compound	symmetry	case	method	remark	result	measured
Cu2InAlSe3S	P1	-	HSE06 + spin-orbit coupling	-	undoped conductivity over relaxation time (best conducting, 900 K) 0.00043 ×10¹⁸ per Ω m s; undoped conductivity over relaxation time (second, 900 K) 0.00041 ×10¹⁸ per Ω m s; undoped conductivity over relaxation time (third, 900 K) 0.00037 ×10¹⁸ per Ω m s	-
Ag2SrGe2	I4/mmm	n-type carriers	r2SCAN + spin-orbit coupling	The undoped crystal's own electrons and holes change the coefficient by 10 μV/K or more up to 10²¹ per cm³ at 300 K, up to 10²¹ at 600 K and up to 10²¹ at 900 K, and the second set's often at heavier doping and lower temperature too. Those values, of which some even have their sign reversed, hang on the overlap, and on giving electrons and holes the same relaxation time. r2SCAN can close a real gap	Seebeck coefficient at 900 K (doping 1e+18 per cm³) 5 μV/K; Seebeck coefficient at 900 K (doping 1e+19 per cm³) 5 μV/K; Seebeck coefficient at 900 K (doping 1e+20 per cm³) 5 μV/K; Seebeck coefficient at 900 K (doping 1e+21 per cm³) 5 μV/K	-
V2YLaO8	I-4m2	at 600 K	r²SCAN	-	lattice thermal conductivity 2.9 W/(m K); isotopically pure lattice thermal conductivity 2.9 W/(m K); lattice thermal conductivity in 100 nm grains 2.5 W/(m K); lattice thermal diffusivity 1.1 mm²/s; isochoric heat capacity 2.65 MJ/(m³ K); heat capacity weighted anharmonic linewidth percent of frequency 5.9	-
GaCuTeSe	R3m	-	r2SCAN + spin-orbit coupling	The undoped crystal's own electrons and holes change the coefficient by 10 μV/K or more up to 10²⁰ per cm³ at 300 K, up to 10²¹ at 600 K and up to 10²¹ at 900 K, and the second set's often at heavier doping and lower temperature too. Those values, of which some even have their sign reversed, hang on the overlap, and on giving electrons and holes the same relaxation time. r2SCAN can close a real gap. HSE06 gives these bands no gap	undoped Seebeck coefficient (a, 300 K) -31 μV/K; undoped Seebeck coefficient (a, 600 K) -46 μV/K; undoped Seebeck coefficient (a, 900 K) -46 μV/K; undoped Seebeck coefficient (c, 300 K) -77 μV/K; undoped Seebeck coefficient (c, 600 K) -110 μV/K; undoped Seebeck coefficient (c, 900 K) -122 μV/K	-
SnHf3O8	P2	holes in the valence band	r2SCAN + spin-orbit coupling	-	Seebeck coefficient at 600 K (doping 1e+18 per cm³) 836 μV/K; Seebeck coefficient at 600 K (doping 1e+19 per cm³) 637 μV/K; Seebeck coefficient at 600 K (doping 1e+20 per cm³) 440 μV/K; Seebeck coefficient at 600 K (doping 1e+21 per cm³) 248 μV/K	-
γ-In2Se3	P6_1	-	r2SCAN and r2SCAN+rVV10	-	static dielectric constant 12.6	In2Se3 (phase not stated): static permittivity = 16.68
YO	R-3m	-	r²SCAN	without LO-TO splitting	highest zone-center phonon frequency 598 cm-1	-
Bi6O8S	R-3	-	r²SCAN	-	mean longitudinal polar phonon 44 meV	-
NbN	I41md	-	r²SCAN	-	powder d 195 pm/V; largest d with pump and harmonic polarised alike 231 pm/V; Miller ratio 0.020 pm/V	-
CoSr2BaO5	I4/mcm	-	r2SCAN+U	-	mean on site force constant (Ba) 86 N/m; mean on site force constant (Sr) 112 N/m; mean on site force constant (Co) 471 N/m; mean on site force constant (O) 147 N/m	-
RuBa2H6	Fm-3m	-	r²SCAN	-	formation energy -0.67 eV/atom	-
GaS	R3m	at 300 K	r2SCAN+rVV10	-	median free path (heat carriers) 120 nm; median speed (heat carriers) 2.6 km/s; median lifetime (heat carriers) 41 ps	-
In3Sc2YSe6	C2/m	-	r2SCAN and r2SCAN+rVV10	-	highest polar longitudinal frequency 277 cm-1	-
SrZrF6	Cmme	holes	HSE06 + spin-orbit coupling	-	Seebeck coefficient at 300 K (doping 1e+18 per cm³) 696 μV/K; Seebeck coefficient at 300 K (doping 1e+19 per cm³) 498 μV/K; Seebeck coefficient at 300 K (doping 1e+20 per cm³) 304 μV/K; Seebeck coefficient at 300 K (doping 1e+21 per cm³) 141 μV/K	-
MoBi6O12	R-3	-	r²SCAN	-	strongest infrared line 569 cm-1; strongest infrared line's intensity 6018 km/mol; total infrared intensity 31193 km/mol; highest polar longitudinal frequency 682 cm-1	-
CuAu-type InMg	-	-	r²SCAN	-	electron phonon coupling lambda 0.49; three lowest branches share of lambda 73 %; superconducting temperature 0.67 K; superconducting temperature anisotropic 0.70 K; superconducting temperature by McMillan's formula 0.78 K; superconducting temperature by Allen and Dynes formula 0.80 K	-
Sc2Te3O9	P2_1/c	-	r²SCAN	-	volume 15.2 Å³/atom	volume = 14.97 Å³/atom (298 K, diffraction)
SnV4O12	C2	-	r²SCAN	signs depend on the cell's orientation	second-harmonic coefficient (d22) -5.90 pm/V; second-harmonic coefficient (d23) -2.73 pm/V; second-harmonic coefficient (d16) -2.43 pm/V; second-harmonic coefficient (d14) 0.40 pm/V	-
Ho2Ni2Pb	Cmmm	-	r²SCAN	-	superconducting temperature at other mu star without 4f moments (0.10) 0.44 K; superconducting temperature at other mu star without 4f moments (0.16) 0.00 K	-
V3Mg2NaO10	P-1	-	r²SCAN	without LO-TO splitting	highest zone-center phonon frequency 985 cm-1	-
Mg2Ti7O15	P21/m	-	r2SCAN+U	-	formation energy -3.25 eV/atom	-
MgHfNi2Bi2	I-42d	-	r2SCAN + spin-orbit coupling	The undoped crystal's own electrons and holes change the coefficient by 10 μV/K or more up to 10¹⁸ per cm³ at 300 K, up to 10¹⁹ at 600 K and up to 10²⁰ at 900 K, and the second set's often at heavier doping and lower temperature too. Those values hang on the gap, and on giving electrons and holes the same relaxation time. HSE06 gives these bands a gap of 0.26 eV	undoped conductivity over relaxation time (a, 300 K) 0.041 ×10¹⁸ per Ω m s; undoped conductivity over relaxation time (a, 600 K) 0.90 ×10¹⁸ per Ω m s; undoped conductivity over relaxation time (a, 900 K) 3.3 ×10¹⁸ per Ω m s; undoped conductivity over relaxation time (c, 300 K) 0.062 ×10¹⁸ per Ω m s; undoped conductivity over relaxation time (c, 600 K) 1.0 ×10¹⁸ per Ω m s; undoped conductivity over relaxation time (c, 900 K) 3.3 ×10¹⁸ per Ω m s	-
TiCr2Na2S6	C2/m	at 300 K	r²SCAN	-	frequency below which heat is carried in 100 nm grains (50%) 80 cm-1; frequency below which heat is carried in 100 nm grains (90%) 202 cm-1	-
Zn3MgO4	Pmn2_1	at 600 K	r²SCAN	-	frequency below which heat is carried (50%) 68 cm-1; frequency below which heat is carried (90%) 133 cm-1	-
defect chalcopyrite ZnGa2Te4	I-4	-	r2SCAN+rVV10	-	highest mode slope 5.8 cm-1/GPa; highest mode Gruneisen parameter 0.99; least Gruneisen parameter of modes from 50 cm-1 -0.1; bulk modulus 37 GPa	ZnGa2Te4 (alloy, I-42m): bulk modulus = 39.8 GPa (295 K, diamond-anvil X-ray diffraction to 12.1 GPa)
Zn4B6O12S	I-43m	-	HSE	-	electronic permittivity 3.15; refractive index 1.77; birefringence 0.000; reflectance below the gap 0.078; electronic polarisability 22.1 Å³ per formula unit	-
WInO4	Cmmm	at 300 K	r2SCAN+U	-	cubic forces at classical thermal displacements percent of harmonic 14; four phonon percent of heat carrying phonons scattering 5; tunnelling percent of conductivity 1	-
V3S4	P6_3/m	at 600 K	r²SCAN	-	lattice thermal conductivity within one 100 nm grain (a) 1.5 W/(m K); lattice thermal conductivity within one 100 nm grain (b) 1.5 W/(m K); lattice thermal conductivity within one 100 nm grain (c) 3.3 W/(m K)	-
Ga4Sr3O9	P-1	-	r²SCAN	-	highest mode slope 5.8 cm-1/GPa; highest mode Gruneisen parameter 0.62; least Gruneisen parameter of modes from 50 cm-1 -0.9; bulk modulus 80 GPa	-
Mg2CaSbN	P4/mmm	at 600 K	r²SCAN	-	frequency below which heat is carried (50%) 93 cm-1; frequency below which heat is carried (90%) 268 cm-1	-
Sr2SiTe2Se2	P2_1/m	at 300 K	r2SCAN+rVV10	-	lattice thermal conductivity within one 100 nm grain (a) 0.45 W/(m K); lattice thermal conductivity within one 100 nm grain (b) 0.57 W/(m K); lattice thermal conductivity within one 100 nm grain (c) 0.56 W/(m K)	-
Bi7O5F11	C2	at 300 K	r²SCAN	-	frequency below which heat is carried (50%) 30 cm-1; frequency below which heat is carried (90%) 173 cm-1	-